Relaxed structures from a DFT study of Si on Se's site in GeSe (Pnma)

They can include metastable forms and reference structures, such as a clean host or a free molecule. Learned potentials proposed many of the starting structures, and made any amorphous part.

A periodic cell (Ge24Se23Si, charge +2), relaxed in HSE06:
48
Lattice="0 -3.7969 -9.0978 0 -11.3908 0 -10.9665 0 -4.5489" pbc="T T T"
Se -9.48 -4.745 -11.459
Se -9.331 -8.525 -11.42
Se -9.344 -12.532 -11.288
Ge -6.812 -8.192 -10.87
Ge -7.091 -4.459 -10.775
Ge -5.85 -12.04 -10.435
Si -7.722 -13.508 -9.812
Ge -1.405 -12.366 -9.633
Ge -1.307 -8.679 -9.55
Ge -1.413 -4.699 -9.516
Se -6.845 -10.096 -9.183
Se -7.289 -6.396 -9.108
Se -3.777 -8.611 -9.013
Se -3.861 -4.797 -8.937
Se -3.904 -12.455 -8.845
Ge -9.287 -10.479 -8.818
Ge -9.695 -6.754 -8.487
Ge -10.521 -3.163 -8.221
Se -8.57 -12.781 -7.711
Ge -4.129 -10.418 -7.275
Ge -4.144 -6.752 -7.309
Ge -4.124 -3.05 -7.091
Se -9.196 -8.702 -6.93
Se -1.653 -10.481 -6.757
Se -1.644 -6.712 -6.754
Se -1.615 -2.891 -6.807
Se -9.505 -4.915 -6.697
Ge -6.746 -8.531 -6.24
Ge -6.952 -4.63 -6.241
Ge -6.232 -12.283 -5.941
Ge -1.303 -12.377 -5.145
Ge -1.4 -4.793 -5.149
Ge -1.301 -8.573 -5.034
Se -3.872 -4.709 -4.736
Se -7.053 -6.591 -4.56
Se -3.833 -12.359 -4.455
Se -7.125 -10.389 -4.503
Se -3.79 -8.58 -4.501
Se -7.163 -2.796 -4.489
Ge -9.635 -10.484 -4.046
Ge -9.664 -2.848 -4.046
Ge -9.485 -6.677 -3.936
Ge -4.235 -6.632 -2.926
Ge -4.211 -2.968 -2.927
Ge -4.178 -10.4 -2.775
Se -1.721 -10.475 -2.171
Se -1.757 -6.714 -2.175
Se -1.681 -2.898 -2.113

A periodic cell (Ge24Se23Si, charge +1, net moment 1 μB), relaxed in HSE06:
48
Lattice="0 -3.7969 -9.0978 0 -11.3908 0 -10.9665 0 -4.5489" pbc="T T T"
Ge -9.462 -6.533 -12.987
Se -9.413 -12.24 -11.647
Se -9.227 -8.503 -11.446
Se -9.22 -4.429 -11.337
Ge -6.99 -12.454 -11.06
Ge -6.764 -8.661 -10.813
Ge -5.973 -4.92 -10.326
Si -7.706 -3.201 -9.934
Ge -1.422 -4.738 -9.665
Ge -1.392 -12.319 -9.635
Ge -1.388 -8.521 -9.621
Se -7.206 -10.62 -9.242
Se -7.02 -6.799 -9.065
Se -3.824 -12.357 -8.983
Se -3.808 -8.568 -8.961
Se -3.897 -4.737 -8.813
Ge -9.631 -10.493 -8.607
Ge -9.56 -6.632 -8.62
Ge -9.662 -2.902 -8.445
Ge -4.123 -10.47 -7.3
Ge -4.103 -6.776 -7.169
Ge -4.136 -2.744 -7.19
Se -9.29 -8.54 -6.97
Se -9.258 -12.369 -6.89
Se -1.605 -6.649 -6.753
Se -9.315 -4.757 -6.845
Se -1.639 -10.451 -6.739
Se -1.664 -2.845 -6.748
Ge -6.791 -12.253 -6.254
Ge -6.803 -8.488 -6.323
Ge -6.834 -4.647 -6.292
Ge -1.327 -12.352 -5.052
Ge -1.308 -8.55 -5.071
Ge -1.309 -4.728 -5.064
Se -7.144 -6.568 -4.654
Se -3.84 -12.354 -4.555
Se -7.176 -10.36 -4.609
Se -3.803 -4.803 -4.582
Se -7.072 -2.775 -4.558
Se -3.799 -8.576 -4.545
Ge -9.645 -6.519 -4.171
Ge -9.682 -10.382 -4.126
Ge -4.204 -10.466 -2.888
Ge -4.206 -6.681 -2.873
Ge -4.293 -2.883 -2.94
Se -1.759 -10.455 -2.205
Se -1.739 -6.628 -2.202
Se -1.851 -2.828 -2.181

A periodic cell (Ge24Se23Si, charge +2), relaxed in DD-RSH-CAM:
48
Lattice="0 -3.7969 -9.0978 0 -11.3908 0 -10.9665 0 -4.5489" pbc="T T T"
Se -9.486 -4.744 -11.454
Se -9.338 -8.527 -11.418
Se -9.354 -12.525 -11.289
Ge -6.806 -8.193 -10.874
Ge -7.085 -4.464 -10.779
Ge -5.84 -12.043 -10.437
Si -7.728 -13.508 -9.816
Ge -1.386 -12.366 -9.632
Ge -1.297 -8.677 -9.547
Ge -1.406 -4.697 -9.514
Se -6.843 -10.094 -9.18
Se -7.289 -6.397 -9.106
Se -3.777 -8.615 -9.014
Se -3.864 -4.794 -8.936
Se -3.896 -12.459 -8.844
Ge -9.294 -10.482 -8.819
Ge -9.705 -6.754 -8.486
Ge -10.531 -3.153 -8.222
Se -8.568 -12.78 -7.709
Ge -4.136 -10.421 -7.272
Ge -4.155 -6.754 -7.309
Ge -4.132 -3.051 -7.082
Se -9.196 -8.704 -6.927
Se -1.651 -10.481 -6.761
Se -1.644 -6.713 -6.757
Se -1.611 -2.895 -6.809
Se -9.506 -4.912 -6.695
Ge -6.735 -8.531 -6.238
Ge -6.944 -4.627 -6.239
Ge -6.22 -12.282 -5.944
Ge -1.285 -12.379 -5.146
Ge -1.392 -4.795 -5.147
Ge -1.287 -8.574 -5.034
Se -3.877 -4.711 -4.742
Se -7.051 -6.591 -4.555
Se -3.828 -12.36 -4.455
Se -7.127 -10.387 -4.499
Se -3.785 -8.579 -4.505
Se -7.169 -2.793 -4.485
Ge -9.647 -10.484 -4.049
Ge -9.68 -2.848 -4.046
Ge -9.495 -6.675 -3.944
Ge -4.236 -6.631 -2.928
Ge -4.229 -2.97 -2.924
Ge -4.186 -10.398 -2.773
Se -1.717 -10.473 -2.175
Se -1.751 -6.713 -2.177
Se -1.69 -2.898 -2.112

A periodic cell (Ge24Se23Si, charge +1, net moment 1 μB), relaxed in DD-RSH-CAM:
48
Lattice="0 -3.7969 -9.0978 0 -11.3908 0 -10.9665 0 -4.5489" pbc="T T T"
Ge -9.475 -6.534 -12.99
Se -9.411 -12.242 -11.644
Se -9.227 -8.505 -11.445
Se -9.225 -4.434 -11.335
Ge -6.981 -12.456 -11.059
Ge -6.754 -8.66 -10.814
Ge -5.959 -4.917 -10.328
Si -7.709 -3.204 -9.928
Ge -1.404 -4.736 -9.664
Ge -1.383 -12.318 -9.636
Ge -1.378 -8.52 -9.619
Se -7.206 -10.62 -9.242
Se -7.021 -6.798 -9.066
Se -3.825 -12.358 -8.985
Se -3.806 -8.567 -8.961
Se -3.886 -4.736 -8.809
Ge -9.642 -10.493 -8.607
Ge -9.572 -6.632 -8.621
Ge -9.687 -2.904 -8.45
Ge -4.132 -10.47 -7.299
Ge -4.108 -6.775 -7.163
Ge -4.142 -2.744 -7.185
Se -9.291 -8.541 -6.966
Se -9.259 -12.369 -6.89
Se -1.598 -6.65 -6.759
Se -9.317 -4.756 -6.842
Se -1.637 -10.452 -6.742
Se -1.66 -2.844 -6.749
Ge -6.782 -12.252 -6.254
Ge -6.793 -8.485 -6.323
Ge -6.827 -4.643 -6.292
Ge -1.295 -8.549 -5.073
Ge -1.294 -4.728 -5.062
Ge -1.315 -12.351 -5.048
Se -7.146 -6.566 -4.651
Se -3.841 -12.357 -4.561
Se -7.173 -10.358 -4.603
Se -3.799 -4.805 -4.589
Se -7.074 -2.772 -4.552
Se -3.797 -8.578 -4.55
Ge -9.658 -6.519 -4.173
Ge -9.691 -10.382 -4.128
Ge -4.214 -10.469 -2.889
Ge -4.217 -6.683 -2.876
Ge -4.312 -2.885 -2.944
Se -1.759 -10.454 -2.208
Se -1.74 -6.626 -2.205
Se -1.86 -2.827 -2.179
